First-principles data

According to AM05, Tl2Hg3Se4 [C2/c] has an enthalpy of formation of -0.26 eV/atom.
According to MS2, chalcopyrite copper indium telluride has an enthalpy of formation of -0.21 eV/atom. In the lab, it shows a formation enthalpy of -107.1 kJ/mol.
At the revTPSS level, CrB-type scandium monosilicide shows an enthalpy of formation of -0.94 eV/atom.
At the HSEsol level, orthorhombic iridium germanide (IrGe) [Pnma] shows an enthalpy of formation of -0.46 eV/atom. In the lab, IrGe (Pnma) shows a formation enthalpy of -66.21 kJ/mol (direct synthesis calorimetry).